First-principles data

Crystal  Space group  Case  expt.  Theory  Remark  Result
columbite titanium dioxide  -  -  TiO2 (Pbcn): band gap 3.18 eV (powder, nanostructure, valence-loss EELS and UV-VIS diffuse reflectance)  DFT (PBEsol)  -  calculated E$_{gap}$ 2.66 eV
orthorhombic NbVN$_2$  Pmm2  m/n superlattice, m = 1, n = 1  -  HSE06 hybrid DFT  -  electronic density of states near the Fermi level (within about 0.4 eV) 0.073 states/eV per atom; polycrystalline shear modulus in the Voigt-Reuss-Hill approximation 258.2 GPa; Hill-averaged Young's modulus 622.9 GPa; Poisson's ratio from the Hill-averaged bulk and shear moduli 0.206; polycrystalline longitudinal sound velocity 9.654 km s⁻¹; polycrystalline transverse sound velocity 5.872 km s⁻¹
tetragonal ordered CaCd$_{0.5}$Zn$_{0.5}$Te$_2$  I$\bar{4}$  -  -  DFT (PBEsol)  without LO-TO splitting  highest optical phonon frequency at Γ 188 cm-1
ScNi4Cd  F-43m  -  -  HISS  -  electronic density of states near the Fermi level (within about 0.2 eV) 0.386 states/eV per atom
YSc3Ga2N6  P2/m  -  -  DFT (PBEsol)  -  wavenumber of the lowest-lying optical phonon at the Brillouin zone centre (negative if imaginary) -155.1 cm-1
monoclinic calcium indate  P2$_1$/m  -  -  r²SCAN+D3(BJ)  -  harmonic average of the effective mass of holes over crystal directions 1.854 m_0
tetragonal Cu$_2$InCoSe$_4$  I$\bar{4}$2m  -  -  DFT (PBEsol)  -  elastic constant C$_{13}$ 62.59 GPa; elastic constant C$_{33}$ 81.87 GPa; elastic constant C$_{44}$ 27.89 GPa; highest spin moment of any atom 1.758 μB; Poisson's ratio from the Hill-averaged bulk and shear moduli 0.372; polycrystalline longitudinal sound velocity 4.068 km s⁻¹
hexagonal InGaAlN$_3$  P6$_3$mc  -  -  RS-DDH  -  calculated E$_{gap}$ 2.27 eV
CaF2-type iron disilicide  -  -0.5% equibiaxial strain in (111)  -  MACE-MPA-0 (machine-learned potential)  -  strain energy E$_s$ 0.404 meV per atom; mean in-plane stress σ$_∥$ (positive = tensile) -0.980 GPa
monoclinic ordered Sn$_{0.5}$Ge$_{0.5}$  C2/m  pressurized to 2 GPa  -  DFT (PBEsol)  -  atomic volume 27.5 Å3/atom
MnP-type PdSi  Pnma  -2.4% biaxial strain in the (100) plane  -  r²SCAN-L  doubtful  strain energy E$_s$ 11.93 meV per atom
monoclinic Al$_2$BiSbTe$_4$  P2/m  -  -  r2SCAN meta-GGA  -  lattice constant a 7.265 angstrom; lattice constant b 4.100 angstrom; c-axis lattice parameter 7.904 angstrom; density 6.585 g/cm³; average nearest-neighbor distance ⟨d$_{NN}$⟩ 2.953 angstrom; conventional unit cell angle β 106.5 °
Bi3AsTe6  R3m  -  -  r²SCAN-L  -  average electron effective mass 0.17 m_0
orthorhombic MoCoRh$_5$Pb  Pmmm  -  -  DFT (PBEsol)  -  electronic density of states near the Fermi level (within about 0.2 eV) 0.795 states/eV per atom; polycrystalline shear modulus in the Voigt-Reuss-Hill approximation 125.5 GPa; Hill-averaged Young's modulus 321.6 GPa; Poisson's ratio from the Hill-averaged bulk and shear moduli 0.282; polycrystalline longitudinal sound velocity 5.684 km s⁻¹; polycrystalline transverse sound velocity 3.134 km s⁻¹
rhombohedral Ba$_3$Sc$_4$O$_9$  R$\bar{3}$  -  -  DFT (PBEsol)  doubtful  average electron effective mass 0.83 m_0
monoclinic BaHfAs$_2$O$_8$  C2/m  in the unit cell of BaHfP$_2$O$_8$  -  r²SCAN+D3(BJ)  -  ⟨ε$_∞$⟩ 3.111; isotropically averaged refractive index n(λ → ∞) 1.764